PET-OMat-S (machine-learned potential) run on TaNi6Cu (P-6m2) finished: cell volume per atom = 11.7 A^3/atom
DFT-r2SCAN run on CaAuGa₆ (P4/mmm, No. 123) finished: cell volume per atom = 19.6 A^3/atom
DFT-r2SCAN run on MgCd2Zn2Te5 (Imm2) finished: cell volume per atom = 32.2 A^3/atom
DFT-r2SCAN run on Cs₄AuAgAs₂ (C2/m, No. 12) finished: cell volume per atom = 36.8 A^3/atom
DFT (LDA) run on mercury(II) selenide (HgSe) (Pmmn, No. 59) finished: cell volume per atom = 31.2 A^3/atom [expt.: HgSe (F-43m): volume 28.15 Å³/atom (diffraction)]
AM05 run on Mg₂Zn₃S₃Te₂ (R3m, No. 160), -1% [11̄00] uniaxial strain finished: cell volume per atom = 24.6 A^3/atom
MACE-MPA-0 (machine-learned potential) run on BaCa₄Te₅ (C2/m, No. 12), -1.5% (001) biaxial strain finished: cell volume per atom = 34.4 A^3/atom
MACE-MPA-0 (machine-learned potential) run on AgNi₂VS₄ (P4̄2m, No. 111), +2.4% [110] uniaxial strain finished: cell volume per atom = 21.2 A^3/atom
PBEsol+D3(BJ) run on Ga₂AlP₂Sb (I4̄m2, No. 119), under 3 GPa finished: cell volume per atom = 21.7 A^3/atom
DFT-HSE06 run on wurtzite-kesterite CZSiS, +2% [100] uniaxial strain finished: cell volume per atom = 18.5 A^3/atom [expt.: unstrained Cu2ZnSiS4 (Pmn21): volume 18.26 Å³/atom (296 K, diffraction)]
DFT-r2SCAN run on ZnPt₂In (Pmm2, No. 25), -0.5% (010) biaxial strain finished: cell volume per atom = 16.0 A^3/atom
HSEsol run on BeHgGe₂As₄ (I4̄2m, No. 121) finished: cell volume per atom = 21.7 A^3/atom
DFT (LDA) run on chalcopyrite cadmium tin diarsenide, +3% [110] uniaxial strain finished: cell volume per atom = 27.5 A^3/atom
HSE12s+SOC run on SrAuPdSi₂ (I4̄m2, No. 119) finished: cell volume per atom = 19.0 A^3/atom
DFT-PBEsol run on In3GaPSb3 (R3m), at 1 GPa finished: cell volume per atom = 30.1 A^3/atom
DFT-HSE06 run on AgZnSn (F4̄3m, No. 216) finished: cell volume per atom = 21.8 A^3/atom
DFT-r2SCAN run on NaGeN (P6₃mc, No. 186) finished: cell volume per atom = 14.1 A^3/atom
HISS run on RbSeO4 (P-1) finished: cell volume per atom = 19.6 A^3/atom
DFT-PBEsol run on Zr₂RhGe (P2₁/m, No. 11) finished: cell volume per atom = 18.4 A^3/atom
SevenNet-0+D3(BJ) (machine-learned potential) run on lithium metathioborate (LiBS₂) (I4̄2d, No. 122) finished: cell volume per atom = 14.6 A^3/atom
MACE-MPA-0 (machine-learned potential) run on Zr₂LiS₄ (P2/m, No. 10) finished: cell volume per atom = 20.8 A^3/atom
DFT-PBEsol run on Cs2KAlCl6 (Fm-3m) finished: cell volume per atom = 29.4 A^3/atom
r2SCAN+SOC run on BaPt₄Cd (F4̄3m, No. 216), +1% (001) biaxial strain finished: cell volume per atom = 19.7 A^3/atom
SOGGA11 run on Bi₄As₂Se₃S (Cm, No. 8) finished: cell volume per atom = 24.8 A^3/atom